Simulation summary

The (110) surface of Pb2Sn4Se3Te3 in P2/m (11.3 Å film) was studied in DFT (PBEsol), where its EA equals 4.34 eV. Within r2SCAN meta-GGA, the (0001) surface plane of B6P in R-3m, rhombohedral (7.9 Å film) is found to have an EA of 4.22 eV. Within HSE06@PBE, the (11-20) surface plane of HgZnSSe in R3m, rhombohedral (8.1 Å film) is found to have an EA of 4.23 eV. Within DFT (PBEsol), the (11-20) surface of Li2NbBiO6 in R-3 (7.9 Å film) is found to have an EA of 6.19 eV. The (11-20) surface of hexagonal La2O2S in P-3m1 (10.2 Å film) was studied in r2SCAN meta-GGA, where its EA equals 1.48 eV. Within DFT (PBEsol), O substituting for C in a sheet of C (1 in 32) is found to have an EA of 3.55 eV. Within DFT (PBEsol), a nanosheet of ZnBr2 is found to have an EA of 3.47 eV. The (11-20) surface plane of ordered In0.5Ga0.5N in P3m1, trigonal (8.4 Å film) was studied in PBE+D4, where its EA equals 4.59 eV. Within BLYP, a nanosheet of GeSb2Te4 (remark: doubtful) is found to have an EA of 3.70 eV. Within DFT (PBE), the (110) surface of chalcopyrite CuGaSe2 in I-42d (10.0 Å film) is found to have an EA of 4.25 eV. When CuGaSe2 (I-42d) is measured, the electron affinity is 4 eV. The (11-20) surface plane of In2GaN2As in P3m1, trigonal (5.4 Å film) was studied in PBE+D3(BJ), where its EA equals 4.45 eV. The (11-20) surface of PbSnSe2 in R-3m (8.7 Å film) was studied in optB88-vdW, where its EA equals 3.80 eV. A (11-20)-oriented film of ordered Ba0.5Sr0.5O (about 8 Å thick ({110} on the underlying cubic axes), with Mg for the outermost Ba) was studied in r2SCAN meta-GGA, where its EA equals 1.76 eV. The (100) surface plane of YSc2InN4 in I-4m2, tetragonal (11.6 Å film) was studied in DFT (PBEsol), where its EA equals 2.79 eV. Within DFT-LDA, a sheet of α-SnO in P4/nmm (4 layers) is found to have an EA of 4.18 eV. In the lab, SnO (P4/nmm) shows an electron affinity of 3.8 eV (printed film about 4 nm thick, UPS). Within HSE06@PBE, the (11-20) surface plane of MgCd2O3 in P3m1, trigonal (5.1 Å film) is found to have an EA of 4.20 eV. Within HSE06@PBE, the (110) surface plane of ordered SrSe0.5S0.5 in P4/mmm, tetragonal (9.3 Å film) is found to have an EA of 1.71 eV. Within HSE06 hybrid DFT, the (010) surface plane of Ge2Sc2SeTe4 in Cm, monoclinic (8.6 Å film) is found to have an EA of 3.64 eV. The (11-20) surface plane of BeCdZnSe3 in P3m1, trigonal (4.0 Å film) was studied in DFT (PBEsol), where its EA equals 3.49 eV. The (11-20) surface plane of ordered Mg0.25Zn0.75O in P3m1, trigonal (6.5 Å film) was studied in DFT (PBEsol), where its EA equals 4.15 eV. A sheet of epsilon-InSe in P-6m2 (3 layers) was studied in HSE06@PBE, where its EA equals 4.50 eV. Measurements on InSe (layered, R3m) find an electron affinity of 4.45 eV (few layers). The (100) surface plane of SrSnN2 in P4/nmm, tetragonal (4.0 Å film) was studied in TPSS, where its EA equals 2.90 eV. Within rSCAN, a (110) film of AlAs (about 10 Å thick, with P for the outermost As) is found to have an EA of 4.60 eV. Within HSE06@PBE, a neutral Hf vacancy in a sheet of HfS2 (36-atom cell) is found to have an EA of 4.70 eV.